- cubic cesium lead bromide [#221], +3% uniaxial strain along [110]: DFT-PBEsol crystallographic density Dx 4.746 g cm⁻³, mean nearest-neighbor separation 3.160 Å, shortest Br–neighbor distance in the first coordination shell 2.929 Å, longest Br–X distance (X = first-shell neighbor) 2.944 Å, mean transverse strain ε_trans -1.136 %; vs measured: unstrained CsPbBr3 (orthorhombic, Pnma): density 4.86 g/cm³
- wurtzite Si₀.₅Ge₀.₅: DFT (r2SCAN) crystallographic density Dx 3.898 g cm⁻³, mean nearest-neighbor separation 2.402 Å, cell length a 3.914 Å, lattice parameter c 6.468 Å, minimum distance from Si to any other atom 2.402 Å
- B6N5Sb [P-62m]: rev-vdW-DF2 crystallographic density Dx 3.286 g cm⁻³, mean nearest-neighbor separation 1.543 Å, cell length a 4.741 Å, lattice parameter c 6.662 Å, average Sb-site bond length (3 nearest neighbors) 1.968 Å
- W₃Nb₂ [#69]: DFT-PBE crystallographic density Dx 14.56 g cm⁻³, mean nearest-neighbor separation 2.757 Å, cell length a 3.215 Å, b 4.551 Å, lattice parameter c 22.99 Å, average Nb-site bond length (8 nearest neighbors) 2.827 Å
- YIn₂N₃ [#71]: DFT-PBE crystallographic density Dx 7.314 g cm⁻³, mean nearest-neighbor separation 2.352 Å, cell length a 3.384 Å, b 4.857 Å, lattice parameter c 9.960 Å, average In-site bond length (6 nearest neighbors) 2.381 Å
- CoNi₃Si₈ [#221], +0.75% biaxial strain in the (001) plane: DFT-PBEsol crystallographic density Dx 4.934 g cm⁻³, mean nearest-neighbor separation 2.313 Å, shortest Ni–neighbor distance in the first coordination shell 2.330 Å, longest Ni–X distance (X = first-shell neighbor) 2.332 Å, strain along the (001) plane normal -0.782 %
- TiNb [#59]: DFT-PBEsol crystallographic density Dx 6.796 g cm⁻³, mean nearest-neighbor separation 2.704 Å, cell length a 2.704 Å, b 4.703 Å, lattice parameter c 5.410 Å, average Nb-site bond length (12 nearest neighbors) 2.928 Å
- Ba₂CaWSe₆ [#87]: DFT-PBEsol crystallographic density Dx 5.887 g cm⁻³, mean nearest-neighbor separation 2.676 Å, cell length a 7.117 Å, lattice parameter c 10.83 Å, average distance from the Se site to its first coordination shell 2.506 Å
- ZrSnS₄ [#74]: DFT-PBE crystallographic density Dx 3.825 g cm⁻³, mean nearest-neighbor separation 2.576 Å, cell length a 7.395 Å, b 7.423 Å, lattice parameter c 10.70 Å, average Zr-site bond length (6 nearest neighbors) 2.591 Å
- Mg6SiO8 [P63mc]: DFT-PBE crystallographic density Dx 2.253 g cm⁻³, mean nearest-neighbor separation 1.837 Å, cell length a 6.875 Å, lattice parameter c 10.87 Å, average Mg-site bond length (2 nearest neighbors) 1.976 Å
- MgAgAs-type LuPtSb: DFT-PBE crystallographic density Dx 11.66 g cm⁻³, mean nearest-neighbor separation 2.834 Å, cell length a 6.544 Å, average Lu-site bond length (4 nearest neighbors) 2.834 Å; vs measured: a = 6.468 Å (powder XRD)
- ordered Sc₂Se₁.₅Te₁.₅ [#5]: DFT-PBEsol crystallographic density Dx 5.253 g cm⁻³, mean nearest-neighbor separation 2.719 Å, cell length a 11.52 Å, b 6.762 Å, lattice parameter c 6.953 Å, conventional unit cell angle β 111.0 degrees